Simulation summary

According to GGA-PBE, monoclinic InAl₅ in C2/m has a lattice constant a of 5.078 Å, a lattice parameter b of 9.094 Å, a unit cell dimension c of 5.000 Å, a crystal density of 3.766 g/cm^3, a mean distance to the closest neighbouring atom of 2.887 Å and a lattice angle β of the conventional cell of 107.5 degrees.
At the GGA-PBE level, monoclinic HfZr₂N₃ in P2/m (+1.5% biaxial strain in the (001) plane) shows a lattice constant a of 5.698 Å, a lattice parameter b of 3.282 Å, a unit cell dimension c of 7.840 Å, a crystal density of 9.128 g/cm^3, a mean distance to the closest neighbouring atom of 2.286 Å and a shortest N nearest-neighbour distance of 2.267 Å.
According to r²SCAN, trigonal InAl₂BP₄ in P3m1 (+1.5% uniaxial strain along [0001]) has a lattice constant a of 3.761 Å, a unit cell dimension c of 12.87 Å, a crystal density of 3.196 g/cm^3, a mean distance to the closest neighbouring atom of 2.263 Å, a shortest Al nearest-neighbour distance of 2.339 Å and a longest Al–X distance (X = first-shell neighbor) of 2.406 Å.
According to PBE+D3(BJ), TaMoS4 in Cm (+0.75% biaxial strain in the (100) plane) has a lattice constant a of 11.88 Å, a lattice parameter b of 3.258 Å, a unit cell dimension c of 5.653 Å, a crystal density of 6.229 g/cm^3, a mean distance to the closest neighbouring atom of 2.426 Å and a shortest Mo nearest-neighbour distance of 2.420 Å.
According to GGA-PBEsol, Cu4GaAl7 in R3m has a lattice constant a of 4.049 Å, a unit cell dimension c of 39.68 Å, a crystal density of 4.534 g/cm^3 and a mean distance to the closest neighbouring atom of 2.478 Å.
At the GGA-PBEsol level, cubic MgCdCr₄Se₈ in F-43m (spins ferromagnetic) shows a lattice constant a of 10.64 Å, a crystal density of 5.381 g/cm^3 and a mean distance to the closest neighbouring atom of 2.523 Å.
According to rev-vdW-DF2, rhombohedral CrPC in R-3m (at 3 GPa) has a lattice constant a of 2.621 Å, a unit cell dimension c of 31.86 Å, a crystal density of 4.992 g/cm^3, a mean distance to the closest neighbouring atom of 2.055 Å, a shortest C nearest-neighbour distance of 1.575 Å and a longest C–X distance (X = first-shell neighbor) of 1.575 Å.
At the r²SCAN level, monoclinic Ge₅Se₄Te in C2/m shows a lattice constant a of 13.34 Å, a lattice parameter b of 4.027 Å, a unit cell dimension c of 9.881 Å, a crystal density of 5.795 g/cm^3, a mean distance to the closest neighbouring atom of 2.755 Å and a lattice angle β of the conventional cell of 119.4 degrees.
At the DFT-LDA level, tetragonal Ba₂SrCaTi₄O₁₂ in I4/mmm (-2% biaxial strain in the (110) plane) shows a lattice constant a of 5.479 Å, a unit cell dimension c of 15.20 Å, a crystal density of 5.723 g/cm^3, a mean distance to the closest neighbouring atom of 2.059 Å, a shortest Ti nearest-neighbour distance of 1.858 Å and a longest Ti–X distance (X = first-shell neighbor) of 1.973 Å.
According to r2SCAN+rVV10, rhombohedral SnHfO₃ in R-3 has a lattice constant a of 5.365 Å, a crystal density of 6.801 g/cm^3, a mean distance to the closest neighbouring atom of 2.086 Å, a shortest Sn nearest-neighbour distance of 2.156 Å and a longest Sn–X distance (X = first-shell neighbor) of 2.156 Å.
In experiments on unstrained CuSe (B18, P63/mmc), a = 3.976, c = 17.243 Å. In experiments on unstrained CuSe (klockmannite, P63/mmc), the density is 5.99 g/cm³ (natural mineral). At the GGA-PBEsol level, hexagonal CuSe (-1.6% biaxial strain in the (0001) plane) shows a lattice constant a of 3.897 Å, a unit cell dimension c of 17.31 Å, a crystal density of 6.237 g/cm^3, a mean distance to the closest neighbouring atom of 2.320 Å, a shortest Cu nearest-neighbour distance of 2.250 Å and a longest Cu–X distance (X = first-shell neighbor) of 2.430 Å.
According to GGA-PBE, LaLuO3 in P3m1 (-1.6% biaxial strain in the (0001) plane) has a lattice constant a of 3.704 Å, a unit cell dimension c of 6.100 Å, a crystal density of 8.292 g/cm^3, a longest Lu–X distance (X = first-shell neighbor) of 2.170 Å and a lattice strain Δd/d_0 of the (0001) planes of 1.734 %.
At the GGA-PBEsol level, BaSr2Sn3O9 in P4/mmm (+3% biaxial strain in the (001) plane) shows a lattice constant a of 4.207 Å, a unit cell dimension c of 12.07 Å, a crystal density of 6.319 g/cm^3, a mean distance to the closest neighbouring atom of 2.225 Å, a shortest Sn nearest-neighbour distance of 1.999 Å and a longest Sn–X distance (X = first-shell neighbor) of 2.104 Å.
According to PBE+D3(BJ), Al2NP in P-6m2 has a lattice constant a of 3.604 Å, a unit cell dimension c of 6.836 Å, a crystal density of 2.137 g/cm^3 and a mean distance to the closest neighbouring atom of 2.081 Å.
Experiment gives Al2O3 (C2/m) a = 11.795, b = 2.91, c = 5.621 Å (powder, diffraction structure refinement, on the paper's own axes). Experiment gives unstrained Al2O3 (θ, C2/m) a density of 3.56 g/cm³ (293 K). At the GGA-PBEsol level, theta-Al₂O₃ (+0.8% biaxial strain in the (001) plane) shows a lattice constant a of 11.92 Å, a lattice parameter b of 2.946 Å, a unit cell dimension c of 5.619 Å, a crystal density of 3.538 g/cm^3, a mean distance to the closest neighbouring atom of 1.798 Å and a shortest O nearest-neighbour distance of 1.764 Å.
At the GGA-PBE level, cubic CeOS in F-43m shows a lattice constant a of 6.110 Å, a crystal density of 5.479 g/cm^3 and a mean distance to the closest neighbouring atom of 2.646 Å.